{"formula": "CaPbPt3O8", "sg": "R3m", "xc": "PBE0@PBE", "calculated direct gap E_g,dir [eV]": 2.761}
{"formula": "Sn2AlPtLa2", "sg": "Imm2, #44", "case": "+2.4% equibiaxial strain in (001), other strain components zero", "xc": "PBE", "mean nearest-neighbour (NN) spacing [Å]": 2.924, "minimum distance from Sn to its nearest neighbors [Å]": 2.648, "maximum first-shell Sn–neighbour separation r_max [Å]": 2.685}
{"formula": "Na2BaNBr", "sg": "P4/mmm", "xc": "PBEsol", "single-crystal elastic constant C33 [GPa]": 71.03, "single-crystal elastic constant C44 [GPa]": 17.31}
{"formula": "AlLuLa2O6", "sg": "R-3, #148", "xc": "SevenNet-l3i5 (machine-learned potential)", "remark": "doubtful: the cell is unstable against strain in DFT", "shear modulus (VRH average) [GPa]": 61.24, "E_Hill [GPa]": 162.8, "single-crystal elastic constant C11 [GPa]": 271.1, "single-crystal elastic constant C12 [GPa]": 125.7, "single-crystal elastic constant C13 [GPa]": 97.73, "single-crystal elastic constant C33 [GPa]": 250.9}
{"formula": "WGeSi", "sg": "I4mm, #107", "xc": "SCAN", "electronic density of states near the Fermi level (within about 0.2 eV) [states/eV per atom]": 0.103}
{"formula": "PtSnS2Se2", "sg": "P3m1, #156", "case": "+3.38% [11-20]/[0001] shear strain", "xc": "PBE+D3(BJ)", "strain energy per atom [meV atom⁻¹]": 1.223, "τ_shear [GPa]": 0.537}
{"formula": "NbHf3O8", "sg": "Pmm2, #25", "case": "uniaxial [001] strain of -1.5%", "xc": "PBE", "lattice parameter a [Å]": 3.592, "cell length b [Å]": 7.174, "lattice constant c [Å]": 5.121, "calculated density [g/cm³]": 9.519, "mean nearest-neighbour (NN) spacing [Å]": 2.057, "minimum distance from Nb to its nearest neighbors [Å]": 2.037}
{"formula": "cubic perovskite PTO", "case": "initialized in Pm-3m symmetry", "xc": "PBEsol", "E_form [eV per atom]": -2.40, "measured": "PbTiO3 (P4mm): formation enthalpy -1194 kJ/mol (298 K, Kubaschewski's thermochemical tables)"}
{"formula": "hexagonal cesium magnesium trichloride", "sg": "P6_3/mmc, #194", "case": "biaxial ε_∥ = -4.5%, (0001) plane", "xc": "revTPSS", "mean atomic volume [Å³/atom]": 26.9}
{"formula": "Cs2PbO3", "sg": "Cmc21", "case": "at 4 GPa", "xc": "PBEsol", "mean atomic volume [Å³/atom]": 20.5}
{"formula": "Cu2CoTi", "sg": "Pmmm, #47", "xc": "PW91", "total magnetic moment per atom [μB/atom]": 0.11}
{"formula": "NiFeB2", "sg": "Amm2, #38", "case": "biaxial ε_∥ = -0.5%, (001) plane", "xc": "PET-OMat-S (machine-learned potential)", "strain energy per atom [meV atom⁻¹]": 0.487, "average of the two in-plane principal stresses (tension taken as positive) [GPa]": -2.023}
{"formula": "Ni3Pt3Fe2", "sg": "Pmmm, #47", "xc": "PBE", "total magnetic moment per atom [μB/atom]": 1.18}
{"formula": "CuRuIrNi", "sg": "F-43m", "xc": "vdW-DF-cx", "calculated band gap [eV]": 0.00}
{"formula": "AlIn3O6", "sg": "R3, #146", "case": "biaxial ε_∥ = -1%, (10-10) plane", "xc": "LDA", "mean atomic volume [Å³/atom]": 11.1}
{"formula": "Al2GaInN4", "sg": "P-42m, #111", "case": "uniaxial [001] strain of -1.6%", "xc": "PBEsol", "mean atomic volume [Å³/atom]": 11.8}